Computed values

rhombohedral Co3GeSi4 (R3) by MACE-MPA-0 (machine-learned potential) (remark: doubtful: it relaxed to a cell whose proportions differ from the given one's by over 8%) => volume 12.0 Å³/atom
tetragonal AlLaSi (I41md), (001) plane strained biaxially by +2% by DFT-PBE => strain normal to the (001) plane -1.057 %
orthorhombic Zn2MgSe3 (Immm) by PET-OMAD-S (machine-learned potential) => shear modulus (Hill average) 38.11 GPa, Young's modulus (Hill average) 97.54 GPa
TiTaCo3Al3 (P-4m2) by PET-OMat-S (machine-learned potential) => formation energy -0.27 eV/atom
orthorhombic ordered Si0.5Sn0.5 (Fmmm), (010) plane strained biaxially by -1.2% by DFT-PBEsol => lowest optical phonon at the zone centre (negative if imaginary) 62.44 cm⁻¹
M'-YTaO4 (P2/c), at 2.5 GPa by DFT-PBE (remark: doubtful) => mean electron effective mass 1.77 m_e
tetragonal ordered Hf0.5Zr0.5SiO4 (I-4m2), +2.4% axial strain in the [100] direction by DFT-PBE => lattice constant c 5.977 Å, density 5.576 g/cm³, mean distance to the nearest neighbour 1.726 Å, shortest distance from O to its first shell of neighbours 1.641 Å, longest distance from O to its first shell of neighbours 1.644 Å, mean transverse strain -0.381 %
rhombohedral ordered Cd0.8Zn0.2O (R-3m) by SevenNet-0 (machine-learned potential) => formation energy -1.08 eV/atom
orthorhombic In7GdK2 (Cmcm) by PBE+U => formation energy -0.20 eV/atom
YNi2B2Si (I4/mmm) by DFT-PBEsol => resistivity times mean free path, ρλ (along c) 13.09 10⁻¹⁶ Ω m²
AuCu3-type Pd3La by LDA (VWN) => mean Fermi velocity 7.491 10⁵ m/s
monoclinic NiPd2PtSi4 (Pm) by DFT-r2SCAN => density of states within about 0.4 eV of the Fermi level 0.264 states/eV per atom
zircon-type VCeO4, ε_biax = +1.6% in the (100) plane, all other strains zero by DFT-PBE => net magnetic moment 0.17 μB/atom
rhombohedral ordered In0.5Al0.5P0.5Sb0.5 (R3m), constrained to the InAlAsSb lattice by DFT-PBE => density of states within about 0.2 eV of the Fermi level 0.476 states/eV per atom
cubic MgGe2TeO6 (Fm-3m) by DFT-r2SCAN => lowest optical phonon at the zone centre (negative if imaginary) -247.8 cm⁻¹
α-PbO2-type SiO2 by DFT-PBEsol => transverse speed of sound in a polycrystal 7.149 km/s, elastic Debye temperature 1191 K; vs measured: SiO2 (P3221): Debye temperature = 563 K (from elastic constants, acoustic-resonance spectroscopy); SiO2 (amorphous): transverse speed of sound = 3765 m/s (293 K, fused quartz)
MgZnO2 (P3m1) by DFT (LDA) => static dielectric constant 7.2
tetragonal GaIn2P3 (I-4m2), (110) plane strained biaxially by -1% by WC => hole mass (harmonic mean over directions) 0.147 m_e
IrO2 (P42/mnm), -2% uniaxial strain along [001] by DFT-PBEsol => volume 10.5 Å³/atom; vs measured: unstrained IrO2 (P42/mnm): volume = 10.68 Å³/atom (diffraction)
tetragonal ordered PdSi0.25Ge0.75 (I4mm) by DFT-r2SCAN => density of states within about 0.2 eV of the Fermi level 0.224 states/eV per atom
ZnSnO2 (P4mm) by LAK => mean electron effective mass 0.53 m_e
tetragonal ZrNF (P4/nmm) by DFT-HSE06 (remark: doubtful: it includes the strain energy of another functional's geometry) => energy relative to the F-43m order -154.1 meV/atom
SiSe2 (Ibam) by PBE+D3(BJ) => volume 27.0 Å³/atom; vs measured: volume = 28.28 Å³/atom (diffraction)
zinc-blende SiGe (F-43m) by DFT-PBE => bulk modulus 69 GPa
cubic YCaNa3Se4 (P-43m) by DFT-PBE => lowest optical phonon at the zone centre (negative if imaginary) 48.22 cm⁻¹
monoclinic PdPt2IrSi4 (Pm), -1% axial strain in the [010] direction by DFT-PBEsol => volume 14.5 Å³/atom
cubic ZrBaO3 (Pm-3m), ε_biax = +2.4% in the (110) plane, all other strains zero by GW (G0W0 from PBE) => computed band gap 4.31 eV; vs measured: unstrained ZrBaO3 (cubic perovskite, Pm-3m): band gap = 5.3 eV
HfZr (P-6m2), -1.5% biaxial strain in the (0001) plane by DFT-PBEsol => strain normal to the (0001) plane 1.175 %
α-quartz GeO2 (P3121) by rigid-ion Morse (force field) => energy relative to the Pbcn structure -10.08 meV/atom
wurtzite AlN (P63mc) by DFT (LDA) => lowest optical phonon at the zone centre (negative if imaginary) 238.3 cm⁻¹
orthorhombic Al3PAs2 (Cmc21), -1.5% axial strain in the [010] direction by DFT-PBEsol => longest distance from P to its first shell of neighbours 2.382 Å, mean transverse strain 0.391 %
Cd2HgF6 (P-3m1) by DFT-PBEsol => formation energy -1.91 eV/atom